Simulation summary

trigonal BaMgZn2Ga2 intermetallic (P-3m1) / GGA-PBEsol / resistivity–mean free path product in the basal plane 14.81 10⁻¹⁶ Ω m² / c-axis resistivity scaling figure of merit (ρ_0λ) 18.84 10⁻¹⁶ Ω m² / ν_H 0.238 / v_L (polycrystal) 4.168 km/s / speed of sound (shear waves, polycrystal) 2.444 km/s / Debye temperature from elastic wave velocities 290.0 K
orthorhombic Cs2SnBrI3 (Immm) / LDA / direction-averaged hole mass m_h (harmonic mean) 0.091 m0 / arithmetic mean of the Voigt and Reuss shear moduli 5.11 GPa / polycrystalline Young's modulus (Hill) 13.93 GPa / ν_H 0.364 / v_L (polycrystal) 2.324 km/s
rhombohedral BaCa8P6 (barium calcium phosphide) (R-3) / r²SCAN / mean atomic volume 28.1 Å³ per atom
R-phase BiFeO3, ε = -1.5% along [0001], all other strain components zero / mBJ / maximum local spin moment 3.999 μ_B [measured: unstrained BiFeO3 (rhombohedrally distorted perovskite, R3c): ordered moment = 4.11 μB (single crystal, for Fe)]
tetragonal Nb2AlSb3 (niobium aluminum antimonide) (P-4m2) / LDA (VWN) / near-Fermi-level density of states (DOS, window half-width ≈ 0.2 eV) 0.270 states/eV per atom
monoclinic Sr2AlTaO6 (strontium aluminum tantalum oxide) (C2/m) / r²SCAN (remark: doubtful) / heat of formation -3.41 eV atom⁻¹
Lu2B3C (Imm2) / PET-OMAD-S (machine-learned potential) (remark: without LO-TO splitting) / maximum zone-center phonon frequency (no LO-TO splitting) 869 cm^-1
rhombohedral Sr2HgO3 (strontium mercury oxide) (R-3m), lattice parameters set to Ba2HgO3 values / r²SCAN / ⟨d_NN⟩ 2.363 Å / mean distance between the strontium site and the 6 closest atoms 2.726 Å
CoI3 (R-3) / r²SCAN+rVV10 / cell parameter a 6.643 Å / unit cell dimension c 19.46 Å / density ρ 5.888 g cm⁻³ / ⟨d_NN⟩ 2.591 Å / shortest I–neighbor distance in the first coordination shell 2.591 Å / maximum first-shell I–neighbour separation r_max 2.595 Å
ScBiSb2Se2Te4 (Pm) / vdW-DF-C09 / mean atomic volume 29.8 Å³ per atom
CaCdO2 (R-3m) / GGA-PBEsol / mean atomic volume 13.1 Å³ per atom
cubic MgSiF6 (Fm-3m) / LDA / bulk modulus K 99 GPa